Formula & Symmetry & System & experiment & Method & Bulk modulus [GPa] \\
\hline
MnFe$_4$Pt$_3$Pd$_4$ & Pmmm, No. 47 & at the lattice parameters of MnFe$_4$Pt$_3$Ni$_4$ & - & MACE-MPA-0 (machine-learned potential) & 295 \\
Al$_4$GeSb$_2$Se & I$\bar{4}$2m, No. 121 & at the lattice parameters of Ga$_4$GeSb$_2$Se & - & PET-MAD-S 1.6 (machine-learned potential) & 56 \\
ScSiO & R-3m & - & - & DFT-PBEsol & 123 \\
Ag$_6$CdGa & P4/mmm, No. 123 & - & - & PET-MAD-S 1.6 (machine-learned potential) & 79 \\
TiAu$_2$ & P6/mmm, No. 191 & - & - & DFT-PBEsol & 174 \\
Ir$_8$Cu & I4/mmm, No. 139 & - & - & GFN1-xTB (tight binding) & 169 \\
Ag2IrI6 & R-3 & - & - & DFT (LDA) & 31 \\
Nb$_2$GaSi & P6$_3$/mmc, No. 194 & - & - & PET-OMAD-S (machine-learned potential) & 140 \\
rock-salt HgS & Fm$\bar{3}$m, No. 225 & - & HgS (cinnabar, P3121): bulk modulus 19.4 GPa (powder, compressibility data) & vdW-DF3-opt1 & 79 \\
Li3AgLu4Se8 & P-3m1 & - & - & DFT-r2SCAN & 50 \\
gamma-PdCl$_2$ & - & - & - & optPBE-vdW & 23 \\
Rb$_2$TeCl$_4$I$_2$ & I4/m, No. 87 & at the lattice parameters of Cs$_2$TeCl$_4$I$_2$ & - & DFT-r2SCAN & 7 \\